DFT results

## tetradymite-type Sb2SeTe2 (R-3m)
PET-MAD-S 1.6+D3(BJ) (machine-learned potential) results
min. optical phonon freq. at Γ (imag. as negative): 43.81 cm-1

## SnGe3 (P-3m1), +1.6% biaxial strain in the (0001) plane
DFT (r2SCAN) results
min. optical phonon freq. at Γ (imag. as negative): 40.61 cm-1

## cubic perovskite AgTaO<sub>3</sub>, (001) in-plane biaxial strain of -2%
DFT-PBEsol results
min. optical phonon freq. at Γ (imag. as negative): -152.3 cm-1

## SrGaGeH (P3m1)
PET-OMat-S+D3(BJ) (machine-learned potential) results
min. optical phonon freq. at Γ (imag. as negative): 125.0 cm-1

## Cu<sub>2</sub>PbGeSe<sub>4</sub> (I-4)
PET-MAD-S 1.6 (machine-learned potential) results
min. optical phonon freq. at Γ (imag. as negative): 24.08 cm-1

## GaAlSeS (P3m1), ε<sub>biax</sub> = +2.4% in the (0001) plane, all other strains zero
PBE+D3(BJ) results
min. optical phonon freq. at Γ (imag. as negative): 21.65 cm-1

## NaCl-type LaAs, (001) in-plane biaxial strain of +1.5%
SevenNet-l3i5 (machine-learned potential) results
min. optical phonon freq. at Γ (imag. as negative): 81.71 cm-1

## La2TiN2S2 (P-6m2)
PET-MAD-S 1.6 (machine-learned potential) results
min. optical phonon freq. at Γ (imag. as negative): 41.16 cm-1

## TiPdAgIn (F-43m), at 4 GPa
DFT-PBEsol results
min. optical phonon freq. at Γ (imag. as negative): 114.7 cm-1

## Au<sub>2</sub>AgSn (P-6m2)
PET-OMat-S (machine-learned potential) results
min. optical phonon freq. at Γ (imag. as negative): 69.42 cm-1

## tetragonal GeO<sub>2</sub>
DFT (LDA) results
min. optical phonon freq. at Γ (imag. as negative): 154.1 cm-1
average ε<sub>∞</sub>: 4.271
n<sub>∞</sub> (orientational average): 2.067
experiment: electronic permittivity 4.4 (along c), refractive index 2.05 (tetragonal, rutile)

## half-Heusler MgAgSb, (001) in-plane biaxial strain of +2.4%
DFT (r2SCAN) results
min. optical phonon freq. at Γ (imag. as negative): 123.0 cm-1

## rhombohedral GeTe
DFT-PBE results
min. optical phonon freq. at Γ (imag. as negative): 91.11 cm-1

## CaCrO4 (I41/amd), +1.5% biaxial strain in the (001) plane, other dimensions held
DFT-PBE results
min. optical phonon freq. at Γ (imag. as negative): 88.43 cm-1
average ε<sub>∞</sub>: 3.473
n<sub>∞</sub> (orientational average): 1.864
optical anisotropy Δn (n<sub>e</sub> − n<sub>o</sub>): 0.123

## GeSn<sub>5</sub>N<sub>8</sub> (Pm)
PBE+D3(BJ) results
min. optical phonon freq. at Γ (imag. as negative): -101.2 cm-1

## SnSi3O8 (C2)
SevenNet-l3i5 (machine-learned potential) results
min. optical phonon freq. at Γ (imag. as negative): 59.62 cm-1

## W<sub>2</sub>NbSi<sub>6</sub> (C2/m)
PET-OMat-S (machine-learned potential) results
min. optical phonon freq. at Γ (imag. as negative): 124.0 cm-1

## hexagonal La<sub>2</sub>O<sub>3</sub> (P-3m1), (0001) in-plane biaxial strain of +1.5%
PBE+D3(BJ) results
min. optical phonon freq. at Γ (imag. as negative): 105.1 cm-1

## rock-salt NaCl (Fm-3m), +3% strain applied along the [111] axis
PBE+D3 results
min. optical phonon freq. at Γ (imag. as negative): 142.8 cm-1
average ε<sub>∞</sub>: 2.491
n<sub>∞</sub> (orientational average): 1.578
optical anisotropy Δn (n<sub>e</sub> − n<sub>o</sub>): 0.003
experiment: unstrained NaCl (Fm-3m): refractive index 1.54 (approximate); unstrained NaCl (cubic, Fm-3m): electronic permittivity 2.25

## SiS2 (P21/c)
r²SCAN+rVV10 results
min. optical phonon freq. at Γ (imag. as negative): 82.91 cm-1

## rock-salt TiN (Fm-3m), -1% biaxial strain in the (001) plane
DFT-PBEsol results
min. optical phonon freq. at Γ (imag. as negative): 522.6 cm-1

## ScInGaBN4 (P2/m)
PET-OMat-S (machine-learned potential) results
min. optical phonon freq. at Γ (imag. as negative): 42.86 cm-1

## Cr<sub>4</sub>MoN<sub>5</sub> (R-3m)
MACE-MPA-0 (machine-learned potential) results
min. optical phonon freq. at Γ (imag. as negative): -62.69 cm-1

## SnGeSi4 (Imm2), -1.5% biaxial strain in the (001) plane
GFN1-xTB (tight binding) results
min. optical phonon freq. at Γ (imag. as negative): 48.33 cm-1

## Zn<sub>4</sub>SnSiO<sub>8</sub> (I-4), (110) in-plane biaxial strain of -1%
PET-OMat-S (machine-learned potential) results
min. optical phonon freq. at Γ (imag. as negative): 83.81 cm-1

## MgSnZn4O6 (P3m1)
MACE-MPA-0 (machine-learned potential) results
min. optical phonon freq. at Γ (imag. as negative): 20.67 cm-1

## In<sub>2</sub>Ga<sub>2</sub>Se<sub>3</sub>Te (P3m1)
SevenNet-0+D3(BJ) (machine-learned potential) results
min. optical phonon freq. at Γ (imag. as negative): 15.49 cm-1

## CuSbPBr (P3m1)
PBE+D3(BJ) results
min. optical phonon freq. at Γ (imag. as negative): 33.41 cm-1

## AlNbO4 (Pnc2), -2.25% biaxial strain in the (100) plane, other dimensions held
MACE-MPA-0 (machine-learned potential) results
min. optical phonon freq. at Γ (imag. as negative): 138.2 cm-1

## SnS (P4/nmm)
DFT (LDA) results
min. optical phonon freq. at Γ (imag. as negative): 66.82 cm-1

## 2H-WS<sub>2</sub>
rev-vdW-DF2 results
min. optical phonon freq. at Γ (imag. as negative): 26.34 cm-1

## Mg<sub>2</sub>Cd<sub>3</sub>HgTe<sub>6</sub> (Cm)
MACE-MPA-0 (machine-learned potential) results
min. optical phonon freq. at Γ (imag. as negative): 23.97 cm-1